We ran r2SCAN+rVV10 on a (001)-oriented La2SnTe surface (space group C2/c) and found that its surface energy per unit area is 0.7 J m⁻².
When SrFe2(P2O7)2 (space group P-1) is calculated with r2SCAN+U, the bulk elastic modulus is 76 GPa.
When Mn2In2O7 (space group Fd-3m) is calculated with the RPA on formation and cohesion (on r2SCAN's orbitals), the RPA atomization energy per atom is 4.32 eV atom⁻¹.
We ran DFT (r2SCAN) on Li2Nd3In4 (space group Amm2) and found that its E_form is -0.6 eV atom⁻¹.
When ScZr9Al2 (space group P4/mmm) is calculated with DFT (r2SCAN), the bulk elastic modulus is 94 GPa.
We ran DFT (r2SCAN) on a (001)-oriented CuZn2GaS4 surface (space group I-42m) and found that its surface energy per unit area is 0.8 J m⁻².
When HfZrSeS5 (space group Pm) is calculated with DFT (r2SCAN), the bulk elastic modulus is 30 GPa.
We ran DFT (r2SCAN) on Sc4Pt7Ga6 (space group Im-3m) and found that its bulk elastic modulus is 160 GPa.
We ran DFT (r2SCAN) on a (010)-oriented calcium thiosilicate surface (space group Pnma) and found that its surface energy per unit area is 0.7 J m⁻².
We ran hybrid DFT (HSE06) on beta-K2SO4-type cesium selenate (space group Pnma) and found that its calculated E_gap is 6.1 eV.
When a (01-15)-oriented Cu3Ti3S8 surface (space group R-3m) is calculated with DFT (r2SCAN) (remark: perhaps lowered by a distortion), the surface energy per unit area is 0.4 J m⁻².
We ran r2SCAN+rVV10 on thiospinel CuTi2S4 and found that its bulk elastic modulus is 103 GPa.
When Zr4NbTe4 (space group I4/m) is calculated with r2SCAN+DMFT at 600 K with a fixed double counting, the smaller of the magnetic-ion shares of the valence and conduction band edge states in DMFT, taken as 0 when no gap exists or a wide band sets it is 0.00 %.
When BaRuO4 (space group P21/c) is calculated with PBEsol+DMFT at 600 K, the smaller of the magnetic-ion shares of the valence and conduction band edge states in DMFT, taken as 0 when no gap exists or a wide band sets it is 46 %.
We ran DFT (r2SCAN) on CuMg2AlSe4 (space group I-42m) and found that its D_calc is 3.95 g/cm³, its energy relative to competing phases is 18 meV per atom and its cohesive energy is 3.72 eV atom⁻¹.
As measured, Mg3BN3 (tetragonal, high-pressure phase) has a density of 2.75 g/cm³. When magnesium boron nitride (space group P63cm) is calculated with DFT (r2SCAN), the D_calc is 2.41 g/cm³ and the cohesive energy is 4.71 eV atom⁻¹.
When iron digermanide (space group I4/mcm) is calculated with DFT-PBEsol, the PBEsol-calculated μ_0M_s is 0.00 T.
We ran DFT (r2SCAN) on chromium dinitride (space group P63/mmc) and found that its D_calc is 5.69 g/cm³, its energy relative to competing phases is 240 meV per atom and its cohesive energy is 4.69 eV atom⁻¹.
We ran G0W0's levels and their symmetry (from r2SCAN, with HSE06's spin-orbit coupling) on zinc-blende mercury selenide (start: r²SCAN) and found that its G0W0 class margin is 0.33 eV and its E_inv (G0W0, negative for inverted bands) is -0.52 eV.
We ran DFT (r2SCAN) on Mn2CoGe (space group Imm2) and found that its exothermicity of the N2 uptake reaction is 2.53 eV per molecule and its relative mass taken up as N2 in the first step is 2.9 %.
Measurements on LuPt3 (Pm-3m) find a volume of 16.33 Å³/atom (diffraction). We ran DFT (r2SCAN) on L12 LuPt3 (space group Pm-3m) and found that its mean atomic volume is 17 Å^3/atom.
We ran DFT (r2SCAN) on Ce3Rh2Ga2 (space group Pbcm) and found that its D_calc is 8.13 g/cm³, its energy relative to competing phases is 25 meV per atom, its cohesive energy is 4.86 eV atom⁻¹ and its DOS at EF is 1.06 per eV per atom.
When a (51-2)-oriented CaPd3P2 surface (space group C2/m) is calculated with DFT (r2SCAN), the E_vac − EF is 4.2 eV.
When BaSiP2 (space group C2/c) is calculated with a calculation of effective masses (r2SCAN on HSE06's structure, without spin-orbit coupling), the effective electron mass mn* in the direction of lowest mass is 0.32 m_e, the electron effective mass in the heaviest direction is 0.90 m_e, the DOS effective mass of electrons mde is 0.44 m_e, the energy of the next band above the CBM at the same k-point, relative to the CBM is 0.72 eV, the minimum CB to CB+1 separation ΔE_min around the CBM is 0.28 eV and the absolute CBM offset between spin channels is 0.00 eV.